Relaxed structures from a DFT study of Se on O's site in Sc2O3 (Ia-3)

They can include metastable forms and reference structures, such as a clean host or a free molecule. Learned potentials proposed many of the starting structures, and made any amorphous part.

A periodic cell (O47Sc32Se, charge +6), relaxed in r2SCAN with forces of up to 0.23 eV/Å left:
80
Lattice="0 0 -9.8336 0 9.8336 0 9.8336 0 0" pbc="T T T"
Sc 9.815 0.043 -9.792
Sc 7.364 2.11 -9.768
Sc 4.929 4.907 -9.822
Sc 2.509 7.66 -9.803
O 3.565 1.307 -8.995
O 6.301 3.618 -8.878
O 1.357 6.216 -8.888
O 8.44 8.541 -8.926
O 0.94 3.511 -8.519
O 8.487 5.755 -8.489
O 5.848 6.303 -8.526
O 4.019 8.45 -8.541
O 6.208 0.926 -8.414
O 8.887 1.374 -8.404
O 3.613 3.984 -8.436
O 1.267 8.99 -8.1
Sc 9.661 7.21 -7.899
Sc 4.944 2.501 -7.746
Sc 3.044 0.038 -7.546
Sc 2.141 4.938 -7.409
Sc 7.008 4.88 -7.369
Sc 7.698 9.774 -7.394
Sc 9.823 2.565 -6.991
Sc 4.949 7.318 -7.047
O 3.932 1.401 -6.255
O 8.544 3.955 -6.257
O 3.687 5.803 -6.272
O 8.879 8.367 -6.288
O 6.114 8.904 -6.292
O 5.861 3.494 -6.173
O 0.998 6.549 -6.175
Sc 1.024 8.701 -6.016
O 1.403 3.714 -5.853
O 6.349 6.206 -5.861
O 3.228 8.553 -5.808
O 1.04 0.961 -5.716
O 8.479 1.166 -5.542
Sc 2.65 2.287 -5.004
Sc 7.327 7.733 -4.959
Sc 5.027 4.909 -4.873
Sc 9.819 4.994 -4.881
Sc 2.682 6.805 -4.858
Sc 4.868 9.832 -4.863
Sc 7.304 2.845 -4.845
Se 9.59 0.591 -4.28
O 6.191 1.312 -3.971
O 3.557 3.703 -3.954
O 8.46 6.304 -3.927
O 1.054 8.964 -3.942
O 8.496 9.166 -3.687
O 8.992 3.518 -3.621
O 4.09 6.268 -3.571
O 5.86 8.472 -3.623
O 3.439 1.034 -3.541
O 6.254 3.963 -3.477
O 1.319 6.015 -3.48
Sc 4.881 2.495 -2.758
Sc 9.817 7.378 -2.711
Sc 6.935 0.068 -2.407
Sc 2.815 4.945 -2.387
Sc 7.727 4.965 -2.426
Sc 2.227 9.803 -2.284
Sc 4.978 7.362 -2.087
Sc 9.736 2.569 -1.983
O 1.273 4.004 -1.389
O 6.22 5.848 -1.373
O 3.676 8.87 -1.369
O 8.541 0.932 -1.347
O 5.858 1.424 -1.267
O 3.954 3.557 -1.274
O 8.908 6.33 -1.262
O 0.986 8.448 -1.184
O 1.369 1.319 -1.062
O 6.343 8.554 -0.952
O 8.425 3.634 -0.914
O 3.541 6.222 -0.905
Sc 5.001 0.002 -0.018
Sc 2.465 2.831 -0.016
Sc 0.006 4.894 -0.006
Sc 7.331 7.01 -0.018

A periodic cell (O95Sc64Se), relaxed in r2SCAN with forces of up to 0.18 eV/Å left:
160
Lattice="-9.8336 -9.8336 0 -9.8336 0 -9.8336 0 -9.8336 -9.8336" pbc="T T T"
O -11.215 -11.111 -18.764
O -13.829 -13.348 -18.368
O -16.052 -15.691 -18.274
Sc -11.979 -9.84 -17.25
Sc -12.66 -14.741 -17.2
Sc -14.767 -12.278 -16.856
Sc -9.808 -7.404 -16.865
O -8.487 -8.92 -16.269
O -15.56 -18.353 -16.12
O -16.037 -13.799 -16.145
O -10.849 -11.32 -16.11
O -13.486 -10.766 -16.146
O -13.828 -16.14 -16.036
O -18.191 -16.007 -15.782
O -11.255 -8.608 -15.765
O -13.363 -13.456 -15.691
Sc -16.964 -17.454 -14.977
Sc -9.824 -10.024 -14.958
Sc -9.84 -14.739 -14.751
Sc -12.293 -16.856 -14.749
Sc -14.728 -14.723 -14.741
Sc -17.212 -12.648 -14.748
Sc -12.325 -11.949 -14.745
Sc -9.804 -4.962 -14.697
O -13.338 -18.387 -13.811
O -16.089 -16.02 -13.833
O -11.233 -13.458 -13.812
O -8.422 -11.132 -13.821
O -13.349 -8.548 -13.799
Se -9.089 -8.117 -13.599
O -10.764 -16.139 -13.467
O -15.687 -13.356 -13.453
O -13.814 -11.225 -13.457
O -13.446 -15.69 -13.354
O -8.55 -13.809 -13.355
O -11.11 -10.78 -13.412
O -6.173 -8.897 -13.407
O -18.365 -13.823 -13.341
O -10.888 -6.192 -13.315
Sc -14.737 -17.221 -12.647
Sc -9.834 -12.284 -12.645
Sc -16.856 -14.766 -12.282
Sc -11.932 -14.749 -12.293
Sc -7.691 -9.85 -12.275
Sc -12.612 -9.828 -12.301
Sc -2.799 -9.835 -12.288
Sc -11.984 -4.846 -12.276
Sc -9.829 -17.206 -11.949
Sc -14.738 -12.302 -11.939
Sc -4.927 -12.283 -11.937
Sc -9.96 -7.217 -11.576
O -11.116 -18.724 -11.236
O -8.545 -15.688 -11.236
O -13.455 -13.823 -11.22
O -16.027 -10.783 -11.239
O -6.199 -10.758 -11.22
O -10.768 -13.346 -11.12
O -18.713 -11.229 -11.129
O -8.893 -11.206 -11.126
O -11.171 -8.874 -11.144
O -13.826 -8.446 -11.122
O -3.973 -8.435 -11.124
O -5.865 -6.327 -11.124
O -8.552 -5.766 -11.121
O -10.793 -3.474 -11.106
O -11.227 -16.034 -10.78
O -16.131 -13.477 -10.771
O -6.334 -13.448 -10.769
O -13.333 -11.13 -10.784
O -3.534 -11.105 -10.764
O -8.464 -8.521 -10.699
O -11.334 -6.093 -10.621
Sc -17.194 -11.95 -9.852
Sc -14.739 -9.851 -9.856
Sc -7.383 -16.86 -9.839
Sc -9.832 -14.753 -9.838
Sc -4.941 -14.73 -9.828
Sc -12.287 -12.653 -9.823
Sc -7.386 -11.929 -9.825
Sc -9.842 -9.84 -9.81
Sc -4.921 -9.817 -9.831
Sc -12.351 -7.737 -9.786
Sc -2.448 -7.72 -9.841
Sc -7.369 -7.005 -9.797
Sc -4.904 -4.928 -9.829
Sc -9.846 -4.833 -9.772
Sc -12.317 -2.785 -9.821
O -8.453 -13.444 -8.907
O -11.23 -11.133 -8.877
O -16.128 -8.551 -8.931
O -6.305 -8.535 -8.88
O -13.392 -6.193 -8.879
O -3.511 -6.212 -8.881
O -8.422 -3.622 -8.878
O -8.907 -16.142 -8.568
O -15.661 -11.26 -8.569
O -0.936 -8.437 -8.569
O -13.796 -13.385 -8.535
O -5.864 -11.217 -8.545
O -3.637 -8.892 -8.452
O -10.78 -8.432 -8.528
O -8.912 -6.29 -8.521
O -8.527 -0.957 -8.463
O -11.114 -13.829 -8.427
O -8.551 -10.774 -8.425
O -13.46 -8.91 -8.441
O -6.194 -5.852 -8.422
O -11.141 -3.941 -8.41
Sc -14.736 -7.369 -7.767
Sc -9.822 -2.462 -7.758
Sc -9.837 -12.302 -7.708
Sc -4.904 -7.374 -7.709
Sc -7.724 -14.719 -7.402
Sc -16.809 -9.87 -7.423
Sc -11.935 -9.839 -7.362
Sc -7.029 -9.825 -7.367
Sc -7.72 -4.919 -7.354
Sc -2.779 -4.943 -7.349
Sc -9.842 -7.366 -7.014
Sc -4.898 -2.485 -7.024
O -13.443 -10.802 -6.316
O -8.547 -8.884 -6.31
O -1.25 -5.891 -6.251
O -11.136 -5.845 -6.311
O -6.192 -3.995 -6.302
O -8.906 -13.364 -6.186
O -10.759 -11.218 -6.198
O -5.855 -8.433 -6.197
O -3.943 -6.334 -6.182
O -8.888 -3.505 -6.205
O -6.294 -1.312 -5.866
O -6.323 -11.114 -5.848
O -11.228 -8.542 -5.848
O -8.446 -6.196 -5.843
O -3.506 -3.647 -5.849
Sc -12.269 -11.949 -4.918
Sc -9.829 -9.829 -4.913
Sc -4.92 -9.828 -4.911
Sc -7.378 -7.721 -4.911
Sc -2.422 -7.046 -4.869
Sc -4.903 -4.934 -4.907
Sc -7.354 -2.825 -4.915
Sc -4.888 -0.039 -4.912
O -8.438 -11.124 -3.979
O -6.32 -6.204 -3.976
O -1.368 -3.608 -3.983
O -8.893 -8.441 -3.63
O -5.849 -3.524 -3.623
O -3.958 -1.413 -3.623
O -11.113 -10.765 -3.52
O -6.207 -8.891 -3.522
O -3.659 -5.848 -3.503
Sc -9.827 -12.287 -2.811
Sc -4.922 -7.371 -2.802
Sc -7.72 -9.836 -2.463
Sc -7.027 -4.914 -2.46
O -3.67 -3.942 -1.371
O -5.856 -6.298 -1.284
O -8.433 -8.545 -0.951
Sc -9.822 -9.829 -0.009

A periodic cell (O95Sc64Se, charge +2), relaxed in r2SCAN with forces of up to 0.18 eV/Å left:
160
Lattice="-9.8336 -9.8336 0 -9.8336 0 -9.8336 0 -9.8336 -9.8336" pbc="T T T"
O -11.219 -11.11 -18.765
O -13.818 -13.349 -18.392
O -16.037 -15.688 -18.295
Sc -11.985 -9.847 -17.275
Sc -12.652 -14.741 -17.203
Sc -14.757 -12.275 -16.876
Sc -9.815 -7.385 -16.914
O -16.03 -13.791 -16.156
O -13.483 -10.761 -16.155
O -8.488 -8.883 -16.175
O -15.575 -18.325 -16.117
O -10.84 -11.295 -16.101
O -13.836 -16.129 -16.043
O -18.207 -15.971 -15.821
O -11.249 -8.6 -15.779
O -13.355 -13.447 -15.707
Sc -16.96 -17.38 -15.021
Sc -9.873 -10.001 -14.949
Sc -12.311 -16.858 -14.752
Sc -17.185 -12.629 -14.751
Sc -14.716 -14.699 -14.745
Sc -9.848 -14.73 -14.746
Sc -12.336 -11.946 -14.748
O -13.418 -18.385 -13.816
O -16.095 -15.984 -13.846
O -11.237 -13.444 -13.811
O -8.443 -11.009 -13.797
O -13.357 -8.562 -13.82
Se -9.287 -7.813 -13.644
O -10.777 -16.134 -13.475
O -15.692 -13.338 -13.457
O -13.817 -11.226 -13.461
O -13.46 -15.692 -13.351
O -18.375 -13.837 -13.374
O -8.547 -13.757 -13.35
O -11.121 -10.754 -13.415
O -6.379 -8.819 -13.442
O -10.614 -6.537 -13.423
Sc -14.768 -17.194 -12.653
Sc -9.854 -12.269 -12.639
Sc -16.862 -14.744 -12.285
Sc -11.942 -14.743 -12.299
Sc -12.63 -9.838 -12.298
Sc -2.816 -9.832 -12.301
Sc -7.679 -9.871 -12.193
Sc -11.975 -4.875 -12.223
Sc -9.836 -17.205 -11.965
Sc -14.748 -12.291 -11.939
Sc -4.914 -12.294 -11.94
Sc -9.882 -7.315 -11.374
O -11.131 -18.721 -11.257
O -8.543 -15.686 -11.261
O -13.464 -13.816 -11.225
O -16.036 -10.774 -11.236
O -6.202 -10.762 -11.241
O -10.779 -13.335 -11.126
O -18.721 -11.236 -11.131
O -8.891 -11.228 -11.104
O -11.157 -8.917 -11.13
O -13.821 -8.448 -11.128
O -4.001 -8.44 -11.141
O -5.864 -6.307 -11.126
O -8.54 -5.778 -11.112
O -10.78 -3.496 -11.105
O -11.23 -16.03 -10.789
O -16.143 -13.463 -10.772
O -6.308 -13.451 -10.772
O -13.345 -11.127 -10.779
O -3.537 -11.114 -10.774
O -8.419 -8.566 -10.686
O -11.316 -6.12 -10.655
Sc -7.376 -16.863 -9.869
Sc -9.836 -14.754 -9.861
Sc -14.756 -9.851 -9.853
Sc -2.461 -7.714 -9.867
Sc -14.738 -14.742 -9.835
Sc -4.928 -14.744 -9.835
Sc -12.302 -12.653 -9.833
Sc -7.378 -11.953 -9.812
Sc -17.198 -11.937 -9.849
Sc -9.859 -9.9 -9.767
Sc -4.91 -9.82 -9.827
Sc -12.371 -7.76 -9.777
Sc -7.323 -6.985 -9.773
Sc -9.823 -4.815 -9.754
Sc -12.302 -2.78 -9.82
O -8.458 -13.448 -8.922
O -11.249 -11.139 -8.862
O -16.138 -8.543 -8.926
O -6.3 -8.536 -8.884
O -13.375 -6.2 -8.888
O -3.52 -6.209 -8.894
O -8.418 -3.61 -8.862
O -8.894 -16.14 -8.592
O -15.676 -11.244 -8.557
O -5.865 -11.216 -8.557
O -0.944 -8.431 -8.584
O -13.808 -13.37 -8.537
O -3.638 -8.889 -8.465
O -10.774 -8.435 -8.535
O -8.912 -6.301 -8.53
O -8.544 -0.927 -8.454
O -11.118 -13.833 -8.438
O -8.553 -10.792 -8.412
O -13.468 -8.917 -8.436
O -6.196 -5.839 -8.417
O -11.131 -3.939 -8.411
Sc -14.73 -7.364 -7.774
Sc -9.856 -12.301 -7.72
Sc -4.915 -7.377 -7.725
Sc -9.819 -2.451 -7.749
Sc -7.693 -14.701 -7.449
Sc -16.834 -9.855 -7.42
Sc -7.033 -9.822 -7.364
Sc -2.794 -4.928 -7.381
Sc -11.954 -9.84 -7.338
Sc -7.719 -4.91 -7.334
Sc -9.844 -7.367 -7.005
Sc -4.912 -2.474 -7.024
O -13.467 -10.791 -6.286
O -8.552 -8.886 -6.308
O -1.265 -5.89 -6.265
O -11.138 -5.846 -6.306
O -6.2 -3.979 -6.28
O -8.888 -13.335 -6.213
O -10.783 -11.241 -6.19
O -5.858 -8.432 -6.202
O -3.971 -6.326 -6.204
O -8.888 -3.487 -6.192
O -6.318 -11.111 -5.861
O -3.509 -3.645 -5.858
O -6.32 -1.295 -5.868
O -11.241 -8.55 -5.838
O -8.447 -6.188 -5.835
Sc -9.777 -14.689 -4.992
Sc -2.509 -7.092 -4.987
Sc -12.29 -11.965 -4.907
Sc -9.833 -9.839 -4.911
Sc -4.932 -9.836 -4.918
Sc -7.377 -7.717 -4.912
Sc -4.899 -4.912 -4.906
Sc -7.367 -2.79 -4.906
Sc -4.934 -0.038 -4.912
O -8.443 -11.132 -3.981
O -6.28 -6.197 -3.982
O -1.38 -3.712 -3.969
O -8.898 -8.445 -3.638
O -5.844 -3.518 -3.625
O -3.99 -1.402 -3.624
O -11.129 -10.809 -3.517
O -6.205 -8.884 -3.521
O -3.53 -5.888 -3.54
Sc -9.822 -12.299 -2.807
Sc -4.909 -7.38 -2.813
Sc -7.724 -9.834 -2.47
Sc -7.025 -4.909 -2.468
O -3.629 -3.969 -1.408
O -5.84 -6.295 -1.304
O -8.442 -8.545 -0.96
Sc -9.832 -9.824 -0.031

A periodic cell (O95Sc64Se, charge +4), relaxed in r2SCAN with forces of up to 0.11 eV/Å left:
160
Lattice="-9.8336 -9.8336 0 -9.8336 0 -9.8336 0 -9.8336 -9.8336" pbc="T T T"
O -11.244 -11.134 -18.747
O -13.827 -13.338 -18.366
O -16.041 -15.667 -18.25
Sc -11.963 -9.895 -17.25
Sc -12.667 -14.74 -17.195
Sc -14.777 -12.268 -16.852
Sc -9.781 -7.315 -16.868
O -8.406 -8.812 -16.16
O -15.565 -18.276 -16.102
O -16.042 -13.779 -16.121
O -10.783 -11.283 -16.109
O -13.463 -10.752 -16.133
O -13.831 -16.107 -16.031
O -18.265 -16.007 -15.667
O -13.352 -13.434 -15.68
Sc -8.855 -10.755 -15.683
O -11.211 -8.606 -15.477
Sc -16.966 -17.427 -14.958
Sc -12.331 -11.947 -14.789
Sc -12.32 -16.846 -14.738
Sc -14.737 -14.692 -14.721
Sc -9.867 -14.731 -14.741
Sc -17.225 -12.6 -14.726
Sc -4.939 -9.858 -14.725
Se -10.258 -9.269 -14.128
O -13.445 -18.378 -13.801
O -16.12 -15.989 -13.82
O -11.211 -13.373 -13.772
O -13.375 -8.513 -13.804
O -8.349 -11.207 -13.743
O -10.785 -16.101 -13.454
O -13.773 -11.212 -13.452
O -10.721 -6.305 -13.452
O -15.703 -13.323 -13.444
O -11.138 -10.624 -13.398
O -6.418 -8.826 -13.447
O -13.471 -15.683 -13.329
O -8.53 -13.854 -13.329
O -18.397 -13.783 -13.343
Sc -14.77 -17.174 -12.625
Sc -9.77 -12.373 -12.601
Sc -16.88 -14.718 -12.29
Sc -11.955 -14.738 -12.264
Sc -2.825 -9.816 -12.266
Sc -11.941 -4.871 -12.287
Sc -7.617 -9.963 -12.21
Sc -12.744 -9.78 -12.234
Sc -9.848 -17.187 -11.92
Sc -14.753 -12.286 -11.938
Sc -4.894 -12.306 -11.907
Sc -9.961 -7.306 -11.864
O -11.132 -18.717 -11.166
O -8.552 -15.678 -11.194
O -13.47 -13.797 -11.208
O -16.043 -10.769 -11.219
O -6.175 -10.778 -11.2
O -11.165 -8.908 -11.2
O -8.577 -5.861 -11.246
O -10.769 -13.346 -11.102
O -8.884 -11.249 -11.101
O -13.829 -8.42 -11.112
O -4 -8.421 -11.105
O -5.884 -6.288 -11.126
O -10.778 -3.519 -11.114
O -18.738 -11.21 -11.035
O -8.464 -8.541 -10.999
O -16.161 -13.445 -10.759
O -13.357 -11.111 -10.769
O -3.529 -11.115 -10.762
O -11.247 -6.207 -10.769
O -11.242 -16.024 -10.748
O -6.31 -13.452 -10.746
Sc -14.727 -9.833 -9.863
Sc -7.386 -7.031 -9.867
Sc -9.827 -4.935 -9.855
Sc -7.383 -16.823 -9.825
Sc -9.852 -14.736 -9.809
Sc -4.925 -14.732 -9.812
Sc -12.301 -12.632 -9.812
Sc -7.378 -11.956 -9.773
Sc -17.198 -11.947 -9.823
Sc -9.851 -9.844 -9.825
Sc -4.907 -9.819 -9.793
Sc -0.007 -9.797 -9.799
Sc -12.299 -7.734 -9.799
Sc -2.479 -7.706 -9.808
Sc -4.924 -4.914 -9.834
Sc -12.327 -2.819 -9.85
O -16.082 -8.493 -8.965
O -8.455 -13.448 -8.871
O -11.236 -11.105 -8.889
O -6.346 -8.539 -8.914
O -13.341 -6.186 -8.898
O -3.549 -6.198 -8.878
O -8.463 -3.639 -8.905
O -15.669 -11.206 -8.56
O -8.895 -6.318 -8.56
O -8.899 -16.126 -8.516
O -13.83 -13.352 -8.529
O -5.871 -11.208 -8.523
O -10.763 -8.438 -8.538
O -11.161 -4.041 -8.488
O -11.136 -13.8 -8.417
O -8.564 -10.75 -8.431
O -13.454 -8.891 -8.446
O -3.639 -8.893 -8.415
O -0.967 -8.448 -8.43
O -6.232 -5.849 -8.449
O -8.567 -0.937 -8.204
Sc -9.928 -2.583 -7.856
Sc -14.687 -7.319 -7.772
Sc -9.858 -12.267 -7.701
Sc -4.948 -7.365 -7.717
Sc -16.691 -9.742 -7.521
Sc -7.716 -14.692 -7.362
Sc -11.96 -9.82 -7.352
Sc -7.055 -9.806 -7.354
Sc -7.72 -4.915 -7.39
Sc -2.81 -4.919 -7.373
Sc -9.85 -7.354 -7.017
Sc -4.928 -2.482 -7.031
O -13.541 -10.772 -6.295
O -8.571 -8.858 -6.286
O -1.293 -5.914 -6.297
O -11.138 -5.817 -6.289
O -6.188 -4.006 -6.287
O -8.905 -13.327 -6.187
O -10.812 -11.207 -6.186
O -5.879 -8.417 -6.195
O -3.976 -6.32 -6.19
O -8.868 -3.316 -6.17
O -8.456 -6.132 -5.854
O -3.525 -3.629 -5.855
O -6.531 -1.267 -5.874
O -6.325 -11.091 -5.839
O -11.258 -8.52 -5.841
Sc -9.833 -14.701 -4.907
Sc -12.314 -11.93 -4.904
Sc -9.857 -9.807 -4.891
Sc -4.944 -9.81 -4.91
Sc -7.402 -7.699 -4.898
Sc -2.519 -6.949 -4.863
Sc -4.888 -4.944 -4.912
Sc -7.246 -2.977 -4.819
O -6.311 -6.196 -3.962
O -1.409 -3.611 -3.97
O -8.463 -11.093 -3.933
O -8.913 -8.415 -3.598
O -5.785 -3.579 -3.576
O -4.027 -1.379 -3.612
O -11.153 -10.753 -3.501
O -6.221 -8.88 -3.507
O -3.614 -5.843 -3.506
Sc -9.848 -12.258 -2.78
Sc -4.948 -7.362 -2.798
Sc -7.736 -9.81 -2.429
Sc -7.008 -4.947 -2.402
O -3.627 -3.981 -1.383
O -5.855 -6.301 -1.265
O -8.459 -8.528 -0.885

A periodic cell (O95Sc64Se, charge -2), relaxed in r2SCAN with forces of up to 0.12 eV/Å left:
160
Lattice="-9.8336 -9.8336 0 -9.8336 0 -9.8336 0 -9.8336 -9.8336" pbc="T T T"
O -11.21 -11.102 -18.76
O -16.071 -15.581 -18.459
O -13.803 -13.324 -18.395
Sc -12.632 -14.737 -17.205
Sc -11.971 -9.832 -17.243
Sc -14.749 -12.269 -16.865
Sc -9.825 -7.39 -16.855
O -8.493 -8.913 -16.295
O -16.046 -13.686 -16.174
O -15.504 -18.463 -16.127
O -13.694 -16.159 -16.051
O -10.832 -11.301 -16.097
O -13.473 -10.751 -16.138
O -11.256 -8.596 -15.752
O -18.368 -15.999 -15.722
O -13.364 -13.461 -15.72
Sc -16.9 -17.353 -15.112
Sc -14.846 -14.846 -14.878
Sc -9.817 -9.98 -14.923
Sc -9.833 -14.738 -14.751
Sc -12.334 -11.968 -14.754
Sc -12.281 -16.854 -14.74
Sc -17.209 -12.627 -14.75
Sc -9.83 -4.94 -14.705
O -13.318 -18.398 -13.806
O -11.232 -13.461 -13.814
O -8.424 -11.134 -13.816
O -13.348 -8.548 -13.799
O -16.113 -16.04 -13.742
Se -8.983 -8.097 -13.59
O -10.746 -16.127 -13.463
O -15.716 -13.365 -13.465
O -13.819 -11.226 -13.465
O -13.449 -15.714 -13.36
O -8.549 -13.803 -13.356
O -11.117 -10.783 -13.401
O -6.124 -8.936 -13.37
O -18.386 -13.808 -13.327
O -10.899 -6.206 -13.329
Sc -14.743 -17.224 -12.64
Sc -9.84 -12.282 -12.64
Sc -16.863 -14.77 -12.292
Sc -11.954 -14.757 -12.306
Sc -12.62 -9.832 -12.292
Sc -7.679 -9.848 -12.277
Sc -2.795 -9.829 -12.293
Sc -11.976 -4.85 -12.277
Sc -14.755 -12.314 -11.962
Sc -9.829 -17.197 -11.947
Sc -4.925 -12.269 -11.943
Sc -9.97 -7.252 -11.599
O -11.111 -18.72 -11.237
O -8.546 -15.678 -11.245
O -13.464 -13.823 -11.224
O -16.032 -10.78 -11.245
O -6.195 -10.758 -11.205
O -10.777 -13.346 -11.12
O -18.717 -11.22 -11.128
O -8.892 -11.215 -11.12
O -11.185 -8.886 -11.13
O -13.834 -8.439 -11.126
O -3.965 -8.434 -11.113
O -5.861 -6.33 -11.093
O -8.56 -5.781 -11.12
O -10.775 -3.477 -11.105
O -11.228 -16.034 -10.78
O -16.133 -13.472 -10.767
O -6.326 -13.435 -10.805
O -13.344 -11.131 -10.788
O -3.527 -11.093 -10.76
O -8.471 -8.531 -10.674
O -11.333 -6.098 -10.627
Sc -7.375 -16.837 -9.86
Sc -17.19 -11.941 -9.855
Sc -9.812 -14.745 -9.815
Sc -12.289 -12.649 -9.828
Sc -7.389 -11.953 -9.811
Sc -14.737 -9.821 -9.832
Sc -9.848 -9.85 -9.801
Sc -4.92 -9.817 -9.831
Sc -12.387 -7.731 -9.751
Sc -2.448 -7.717 -9.844
Sc -7.375 -7.007 -9.802
Sc -4.913 -4.924 -9.834
Sc -9.841 -4.842 -9.78
Sc -12.304 -2.774 -9.83
O -8.454 -13.451 -8.911
O -11.231 -11.141 -8.873
O -16.15 -8.525 -8.931
O -6.304 -8.531 -8.881
O -13.405 -6.172 -8.878
O -3.518 -6.211 -8.887
O -8.418 -3.618 -8.881
O -8.905 -16.169 -8.566
O -15.663 -11.254 -8.571
O -0.949 -8.436 -8.57
O -13.805 -13.377 -8.542
O -5.861 -11.207 -8.544
O -10.78 -8.428 -8.522
O -8.909 -6.288 -8.517
O -8.526 -0.957 -8.471
O -11.122 -13.833 -8.427
O -8.548 -10.778 -8.416
O -13.461 -8.932 -8.446
O -3.638 -8.889 -8.444
O -6.2 -5.848 -8.418
O -11.121 -3.93 -8.418
Sc -9.816 -2.45 -7.754
Sc -9.813 -12.33 -7.701
Sc -4.909 -7.37 -7.715
Sc -14.885 -7.232 -7.677
Sc -16.799 -9.86 -7.415
Sc -11.953 -9.832 -7.368
Sc -7.026 -9.823 -7.37
Sc -7.722 -4.916 -7.358
Sc -2.799 -4.938 -7.356
Sc -7.634 -14.85 -7.306
Sc -9.838 -7.366 -7.013
Sc -4.899 -2.479 -7.025
O -13.436 -10.825 -6.315
O -8.54 -8.881 -6.313
O -1.311 -5.875 -6.259
O -11.085 -5.829 -6.318
O -6.194 -4 -6.309
O -8.908 -13.356 -6.165
O -10.753 -11.219 -6.197
O -5.851 -8.423 -6.201
O -3.969 -6.331 -6.187
O -8.886 -3.502 -6.208
O -3.51 -3.648 -5.851
O -6.299 -1.341 -5.864
O -6.32 -11.075 -5.84
O -11.215 -8.542 -5.849
O -8.431 -6.193 -5.843
Sc -12.268 -11.944 -4.922
Sc -9.831 -9.829 -4.922
Sc -4.917 -9.824 -4.915
Sc -7.375 -7.721 -4.917
Sc -2.429 -7.037 -4.87
Sc -4.907 -4.929 -4.914
Sc -7.357 -2.823 -4.918
Sc -4.898 -0.045 -4.898
O -8.437 -11.109 -3.975
O -6.321 -6.199 -3.997
O -1.393 -3.594 -3.963
O -8.892 -8.431 -3.636
O -5.847 -3.518 -3.635
O -3.936 -1.428 -3.616
O -11.106 -10.753 -3.523
O -6.207 -8.887 -3.526
O -3.663 -5.842 -3.509
Sc -9.827 -12.281 -2.81
Sc -4.921 -7.369 -2.817
Sc -7.721 -9.83 -2.464
Sc -7.022 -4.907 -2.469
O -3.648 -3.908 -1.41
O -5.846 -6.292 -1.342
O -8.437 -8.54 -0.964
Sc -9.814 -9.816 -0.004
Sc -4.91 -4.889 -0.036
